Calculated properties

InGaAlAs3 (Cm), -1% uniaxial strain along [001] / PBEsol / a-axis lattice constant 13.62 Å / unit-cell edge length b 4.119 Å / unit-cell parameter c 5.751 Å / ρ 4.953 g cm⁻³ / mean nearest-neighbor separation 2.477 Å / minimum distance from As to its nearest neighbors 2.447 Å
Hg1 Te2 Zn1 (P3m1) / PBEsol / a-axis lattice constant 4.435 Å / unit-cell parameter c 7.326 Å / ρ 6.936 g cm⁻³ / mean nearest-neighbor separation 2.685 Å
C3 Nb1 Ta1 Ti1 (P-3m1), at p = 4 GPa / PBEsol / a-axis lattice constant 3.101 Å / unit-cell parameter c 15.15 Å / ρ 9.418 g cm⁻³ / mean nearest-neighbor separation 2.181 Å / minimum distance from Ti to its nearest neighbors 2.157 Å / longest Ti bond length in the first coordination shell 2.178 Å
Cr1 Cu1 O4 Si1 (Pnma) / PBE+U / a-axis lattice constant 10.49 Å / unit-cell edge length b 5.864 Å / unit-cell parameter c 4.917 Å
Co1 Mn1 Y1 (Imma), under biaxial strain of -2% in the (001) plane / PBEsol / a-axis lattice constant 4.964 Å / unit-cell edge length b 5.094 Å / unit-cell parameter c 7.085 Å / ρ 7.517 g cm⁻³ / mean nearest-neighbor separation 2.641 Å / minimum distance from Co to its nearest neighbors 2.510 Å
thortveitite (Sc2Si2O7) (C2/m), +1% biaxial strain in the (001) plane / PBEsol / a-axis lattice constant 6.551 Å / unit-cell edge length b 8.587 Å / unit-cell parameter c 4.661 Å / ρ 3.355 g cm⁻³ / mean nearest-neighbor separation 1.719 Å / minimum distance from Si to its nearest neighbors 1.623 Å; vs experiment: Sc2Si2O7 (C2/m): a = 6.503, b = 8.498, c = 4.682 Å (structure refinement, on the paper's own axes); unstrained Sc2Si2O7 (C2/m): density 3.39 g/cm³
B2 Ga1 N2 P1 (P3m1) / LDA / a-axis lattice constant 2.983 Å / unit-cell parameter c 7.389 Å / ρ 4.384 g cm⁻³ / mean nearest-neighbor separation 1.640 Å / minimum distance from P to its nearest neighbors 1.879 Å / longest P bond length in the first coordination shell 1.879 Å
sodium iodide (Fm-3m), at p = 4 GPa / r2SCAN / a-axis lattice constant 6.118 Å / ρ 4.349 g cm⁻³ / mean nearest-neighbor separation 3.059 Å / minimum distance from Na to its nearest neighbors 3.059 Å / longest Na bond length in the first coordination shell 3.059 Å / volume change -14.53 %; vs experiment: NaI (Fm-3m) at ambient pressure: a = 6.47 Å, density 3.7 g/cm³ (Tl-activated, about 0.1 mol%)
PbSi5C5Sn (P3m1), +1.6% biaxial strain in the (0001) plane / rev-vdW-DF2 / a-axis lattice constant 3.170 Å / ρ 5.176 g cm⁻³ / mean nearest-neighbor separation 2.018 Å / minimum distance from Sn to its nearest neighbors 2.257 Å / longest Sn bond length in the first coordination shell 2.257 Å / out-of-plane strain ε⊥ for the (0001) orientation -0.294 %
Hf2 O10 Zr3 (I4/mmm), at p = 1.5 GPa / PBE / a-axis lattice constant 3.599 Å / unit-cell parameter c 25.45 Å / ρ 7.968 g cm⁻³ / mean nearest-neighbor separation 2.200 Å
Al3 La3 N2 O6 (Cm), uniaxial strain ∥ [001]: +1.2% / PBEsol / a-axis lattice constant 12.17 Å / unit-cell edge length b 5.832 Å / unit-cell parameter c 7.243 Å / ρ 4.923 g cm⁻³ / mean nearest-neighbor separation 1.917 Å / minimum distance from Al to its nearest neighbors 1.687 Å
Ge3 Si1 (R3m), under biaxial strain of +1.2% in the (11-20) plane / PBEsol / a-axis lattice constant 4.007 Å / unit-cell parameter c 19.68 Å / ρ 4.518 g cm⁻³ / mean nearest-neighbor separation 2.434 Å / minimum distance from Si to its nearest neighbors 2.425 Å / longest Si bond length in the first coordination shell 2.447 Å
NaSrMn2F7 (Imma) / PBE+U / a-axis lattice constant 7.648 Å / unit-cell edge length b 7.882 Å / unit-cell parameter c 10.90 Å
Ag3 Au1 In2 (P-6m2) / PBEsol / a-axis lattice constant 4.727 Å / unit-cell parameter c 5.728 Å / ρ 11.24 g cm⁻³ / mean nearest-neighbor separation 2.763 Å / minimum distance from Ag to its nearest neighbors 2.729 Å / longest Ag bond length in the first coordination shell 3.090 Å
Ga6 S2 Se3 Te1 (P321), under biaxial strain of -1.2% in the (0001) plane / PBE+D3(BJ) / a-axis lattice constant 6.445 Å / unit-cell parameter c 16.15 Å / ρ 4.842 g cm⁻³ / mean nearest-neighbor separation 2.432 Å / minimum distance from Ga to its nearest neighbors 2.360 Å / longest Ga bond length in the first coordination shell 2.642 Å
FeCo2Pt (Pmm2), +0.8% uniaxial strain along [010] / PBEsol / a-axis lattice constant 2.619 Å / unit-cell edge length b 4.171 Å / unit-cell parameter c 4.386 Å / ρ 12.78 g cm⁻³ / mean nearest-neighbor separation 2.508 Å / minimum distance from Fe to its nearest neighbors 2.472 Å
cubic lead(II) titanate (Pm-3m) / PBE / a-axis lattice constant 3.964 Å / ρ 8.082 g cm⁻³ / mean nearest-neighbor separation 2.146 Å; vs experiment: a = 3.96 Å (cubic perovskite); PbTiO3 (P4mm): density 7.9 g/cm³ (single crystal)
CuZr (Cmcm), +2% uniaxial strain along [001] / PBEsol / a-axis lattice constant 3.162 Å / unit-cell edge length b 10.34 Å / unit-cell parameter c 4.167 Å / ρ 7.547 g cm⁻³ / mean nearest-neighbor separation 2.646 Å / minimum distance from Zr to its nearest neighbors 2.743 Å; vs experiment: unstrained CuZr (amorphous): density 7.3 g/cm³
Co2 Ni1 S2 Sn2 (C2/m), under biaxial strain of -1.5% in the (001) plane / PBE / a-axis lattice constant 9.172 Å / unit-cell edge length b 5.386 Å / unit-cell parameter c 5.447 Å / ρ 7.149 g cm⁻³ / mean nearest-neighbor separation 2.314 Å / minimum distance from Co to its nearest neighbors 2.172 Å
Al2 N1 P1 (P3m1), under biaxial strain of -1% in the (11-20) plane / PBE / a-axis lattice constant 3.467 Å / unit-cell parameter c 5.734 Å / ρ 2.729 g cm⁻³ / mean nearest-neighbor separation 2.024 Å / minimum distance from Al to its nearest neighbors 1.898 Å / longest Al bond length in the first coordination shell 2.073 Å
Ge1 O4 Si1 (Cmmm), uniaxial strain ∥ [010]: +3% / PBE / a-axis lattice constant 6.152 Å / unit-cell edge length b 6.388 Å / unit-cell parameter c 2.779 Å / ρ 5.009 g cm⁻³ / mean nearest-neighbor separation 1.829 Å / minimum distance from Si to its nearest neighbors 1.812 Å
Al1 Ga1 P2 (Pmc2_1) / PBEsol / a-axis lattice constant 3.850 Å / unit-cell edge length b 6.660 Å / unit-cell parameter c 6.332 Å / ρ 3.245 g cm⁻³ / mean nearest-neighbor separation 2.358 Å / minimum distance from P to its nearest neighbors 2.355 Å
H3 Mg1 Sn1 (Cmcm), at p = 6 GPa / PBEsol / a-axis lattice constant 3.741 Å / unit-cell edge length b 12.07 Å / unit-cell parameter c 4.717 Å / ρ 4.554 g cm⁻³ / mean nearest-neighbor separation 1.974 Å / minimum distance from Sn to its nearest neighbors 2.170 Å
Al2 In4 P3 Sb3 (Cm) / PBEsol / a-axis lattice constant 18.65 Å / unit-cell edge length b 4.309 Å / unit-cell parameter c 8.539 Å / ρ 4.831 g cm⁻³ / mean nearest-neighbor separation 2.563 Å / lattice parameter β (conventional cell) 103.2 °